Compound	Space group	Case	experimental value	Method	Calculated E_gap [eV]
wurtzite gallium phosphide	-	-	GaP (P63mc): band gap 2.19 eV (nanostructure, film, 10 K, photoluminescence excitation)	HSE06 hybrid DFT	2.2
trigonal GeSi5	No. 156	-2.25% biaxial strain in the (0001) plane, other dimensions held	-	HSE06 hybrid DFT	0.9